Simulation summary

Compound; Space group; Case; Theory; Remark; ΔE_f [eV/atom]; expt.
YSc2AlN4; Fmmm; -; WC; doubtful: it includes the strain energy of another functional's geometry; -1.91; -
SbB2N3; Cmcm; -; rev-vdW-DF2; -; -0.22; -
CsRbSnF6; P-3m1; P-3m1 order with 100% unlike pairs; GGA-PBEsol; -; -2.77; -
Ta3Nb2N5; Amm2; -; MACE-MPA-0 (machine-learned potential); -; -1.09; -
BiTlTe2; I4/mcm; -; GGA-PBEsol; -; -0.14; -
ScGa5Al2O12; R3; -; GGA-PBEsol; -; -2.44; -
CuAl2-type Ta2Ni; -; -; LAK; doubtful: it includes the strain energy of another functional's geometry; -0.18; -
HfZr3S8; Amm2; -; r2SCAN meta-GGA; doubtful: it includes the strain energy of another functional's geometry; -1.57; -
SrCaTi2O6; P4/mmm; -; DFT-LDA; -; -3.53; -
pre-perovskite PTO; -; -; GGA-PBEsol; -; -2.37; PbTiO3 (P4mm): formation enthalpy -1191 kJ/mol (single crystal, 298 K, Knudsen effusion mass spectrometry with DSC heat capacities)
Al2PSb; P-4m2; -; DFT-LDA; -; -0.32; -
Hf3ZrN4; Cmmm; -; MACE-MPA-0 (machine-learned potential); -; -1.80; -
Sn3Ge2C9; R3m; -; GGA-PBE; -; 1.00; -
Mg2PCl; R3m; -; r2SCAN meta-GGA; doubtful: it includes the strain energy of another functional's geometry; -1.02; -
MoTi2Se6; C2/m; -; rVV10; -; -0.83; -
WCrS2Se2; P3m1; -; r²SCAN+rVV10; doubtful: it includes the strain energy of another functional's geometry; -0.66; -